crystal & symmetry & case & method & calculated direct band gap [eV] & measured \\
\hline
w-boron nitride & P6$_{3}$mc & +1.5% shear strain between [11-20] and [1-100] & DD-r2SCANH & 10.89 & BN (hexagonal (layered), P63/mmc): smallest direct gap 6.42 eV (film, 300 K, photocurrent excitation spectroscopy) \\